K3CeP2S8 (P21/c): theory against experiment

### Volume
| source | value | notes |
|---|---|---|
| r2SCAN meta-GGA | 26.84 Å³/atom | calculated |
| GGA-PBEsol | 25.63 Å³/atom | calculated |
| MACE-MPA-0 (machine-learned potential) | 27.56 Å³/atom | calculated |
| r²SCAN+rVV10 | 25.74 Å³/atom | calculated |
| lab | 26.32 Å³/atom | diffraction |